First-principles data

compound & symmetry & system & lab value & functional & remark & result \\
\hline
trigonal CoSrO6Br & P312 & constrained to the SrCoO6I lattice & - & LDA+U & without LO-TO splitting & highest phonon wavenumber at q = 0 (without LO–TO splitting) 682 cm^-1 \\
orthorhombic ZrHfAs2S2 & Imm2 & - & - & r2SCAN & - & lowest Γ-point phonon frequency excluding acoustic modes (imaginary reported as negative) 91.81 cm^-1 \\
monoclinic GeSeH2 & Cm & constrained to the GeSH2 lattice & - & HSE06 & - & calculated direct band gap 3.341 eV \\
ZnMoO4 & I41/a & - & ZnMoO4 (P-1): volume 14.27 Å³/atom (diffraction) & vdW-DF3-opt2 & - & average volume per atom 11.2 Å3/atom \\
rhombohedral Cu2LiBa & R3m & - & - & PBEsol & - & N(E) within ~0.2 eV of EF 0.671 states/eV per atom; average Fermi velocity 3.175 10⁵ m/s; shear modulus (VRH average) 11.30 GPa; E_VRH 30.47 GPa; C11 71.25 GPa; C12 32.52 GPa \\
tetragonal Co5NiTi & P4/mmm & constrained to the TiNiPt5 lattice & - & PET-OMat-S (machine-learned potential) & - & lowest Γ-point phonon frequency excluding acoustic modes (imaginary reported as negative) -68.72 cm^-1 \\
tetragonal GaFe7 & I4/mmm & biaxially strained by +3% in the (110) plane & - & r2SCAN & - & N(E) within ~0.2 eV of EF 0.518 states/eV per atom; spin polarisation near the Fermi level -37.68 %; largest local spin magnetic moment μ_spin 2.771 μB; strain energy per atom 8.092 meV atom⁻¹; mean biaxial stress (tension positive) 3.967 GPa \\
tetragonal Al2Ru & I4/mmm & under uniaxial strain of -2.25% in the [110] direction & - & r2SCAN & - & mean transverse normal strain 0.552 % \\
Hf2Ni2AlSb & I-42d & - & - & r2SCAN & - & average volume per atom 17.9 Å3/atom \\
tetragonal PdNiTi4 & P4/mmm & - & - & PET-OMat-S (machine-learned potential) & without LO-TO splitting & highest phonon wavenumber at q = 0 (without LO–TO splitting) 305 cm^-1 \\
triclinic Hg2AsI2 & P-1 & - & - & HSE06+D3(BJ) & - & average volume per atom 31.9 Å3/atom \\
rhombohedral CuLuO2 & R-3m & biaxially strained by -1% in the (10-10) plane & - & MACE-MPA-0 (machine-learned potential) & - & average volume per atom 14.5 Å3/atom \\